Computed values

formula	symmetry	functional	B0 [GPa]	lab value
CuNbO3	C2/m	r2SCAN+rVV10	53	-
tetragonal intermetallic Fe3Ni13	P4/mmm, no. 123	r2SCAN meta-GGA	212	-
cubic intermetallic MgRh3	Pm-3m, no. 221	r2SCAN meta-GGA	195	-
MoNCl3	P-1	r2SCAN+D4	12	-
orthorhombic InIrO4 (indium iridium oxide)	Cmmm, no. 65	DFT (PBEsol)	192	-
alpha-ZnP2	P43212, no. 96	r2SCAN+rVV10	80	bulk modulus = 62.91 GPa (listed as experimental)
YSc2N3	P-3m1	r2SCAN+rVV10	198	-
tetragonal SrCo2Ge2 (strontium cobalt germanide)	I4/mmm, no. 139	r2SCAN meta-GGA	71	-
cubic AgInCr4S8 (silver indium chromium sulfide)	F-43m, no. 216	r2SCAN meta-GGA	88	-
cubic intermetallic Ni2HfGa	Fm-3m, no. 225	r2SCAN+rVV10	182	-
rhombohedral AlF3	-	r2SCAN+rVV10	53	bulk modulus = 53.06 GPa (powder, 295 K, diamond-anvil X-ray diffraction)
orthorhombic CaTi2O4 (calcium titanium oxide)	Cmcm, no. 63	DFT (PBEsol)	198	-
hexagonal Rh3Pb2Sb (rhodium lead antimonide)	P6/mmm, no. 191	r2SCAN meta-GGA	132	-
cubic Ba2TlSbO6	Fm-3m, no. 225	r2SCAN meta-GGA	134	-
tetragonal Th3Si2 (thorium silicide)	P4/mbm, no. 127	r2SCAN meta-GGA	92	-
tetragonal SnSe2 (tin selenide)	I4/mcm, no. 140	r2SCAN+rVV10	54	-